crystal, space group, case, functional, remark, result, measured
BiSbIn2O6, Pmn21, +2% uniaxial strain along [001], r2SCAN, -, calculated min. direct gap 2.450 eV, -
CdPbS₂, Amm2, -, HSE06, -, calculated min. direct gap 1.714 eV, -
RaS₂, C2/c, "(001) plane strained biaxially by +1.6%, remaining dimensions unchanged", HSE06, -, calculated min. direct gap 2.907 eV; ΔE vs. the undeformed cell 3.584 meV/atom; avg. in-plane stress (+ = tension) 1.085 GPa, -
barium selenide, R3m, in the BaTe lattice, AM05, -, calculated min. direct gap 2.195 eV, "unstrained BaSe (NaCl type, Fm-3m): smallest direct gap 3.66 eV (single crystal, 2 K, direct gap at X point)"
TiHfPb₂O₆, Imm2, under 8 GPa, HSE06, -, calculated min. direct gap 3.102 eV, -
Li2TlGaTe4, I-4, -2% uniaxial strain along [001], PBEsol+D3, -, calculated min. direct gap 1.074 eV, -
Zn₃MgO₄, P4̄m2, -, PBE0, -, calculated min. direct gap 3.629 eV, "Mg0.25Zn0.75O (alloy, wurtzite, P63mc): band gap 3.8 eV (film, 300 K, optical absorption)"
Rb2NaLiS2, P-4m2, on the lattice of K2NaLiS2, rMGGAC, -, calculated min. direct gap 4.368 eV, -
lanthanum niobate, P2₁/c, -, HSE06, -, calculated min. direct gap 3.562 eV, "LaNbO4 (C2/c): optical gap 4.35 eV (from a fit that allows for excitons, at an unstated temperature, by diffuse reflectance, on a powder)"
Al5P3Sb2, R3m, -, GW (G₀W₀@HSE06), -, calculated min. direct gap 1.431 eV, -
scandium oxysulfide, P3̄m1, "ε = -4.5% along [0001], all other strain components zero", r2SCAN, -, calculated min. direct gap 3.454 eV, -
NbLiTe₂, P6₃/mmc, -, LDA, -, calculated min. direct gap 1.037 eV, -
SnCdAgCuSe₄, I4̄, -, HSE06, -, calculated min. direct gap 0.593 eV, -
Sr2BaPbS4, P2/m, -, DD-r²SCANH, -, calculated min. direct gap 3.826 eV, -
Sn₄Ge₃Si₃, Imm2, -, HISS, doubtful, calculated min. direct gap 0.500 eV, -
Sr2AuBiO6, C2/m, "+1.6% biaxial strain in the (010) plane, other dimensions held", HISS, -, calculated min. direct gap 3.523 eV, -
GaScY₂N₄, Pmmm, in the Y₂ScInN₄ lattice, r2SCAN, -, calculated min. direct gap 0.717 eV, -
1T-hafnium diselenide, -, +3.6% [11̄00]/[112̄0] shear strain, HSE06+D3(BJ), -, calculated min. direct gap 1.957 eV, "unstrained HfSe2 (1T, P-3m1): smallest direct gap 2.02 eV (reflectivity)"
uzonite (tetraarsenic pentasulfide), -, under 1 GPa, TASK, -, calculated min. direct gap 2.683 eV, -
RhMgKH₆, F4̄3m, -, mBEEF, -, calculated min. direct gap 4.008 eV, -
Al₃NPAs, Imm2, "biaxial ε_∥ = -2%, (001) plane", PBEsol0, -, calculated min. direct gap 1.535 eV, -
TiSi2C3, P3m1, -, r²SCAN0, -, calculated min. direct gap 2.910 eV, -
clinosafflorite (cobalt diarsenide), -, -, PBEsol, doubtful: the gap is so narrow that the bands may be crossed or inverted, calculated min. direct gap 0.268 eV, "band gap 0.35 eV (thermal gap, approximate)"
Ca₃SSe₂, Immm, -, LDA, -, calculated min. direct gap 2.511 eV, -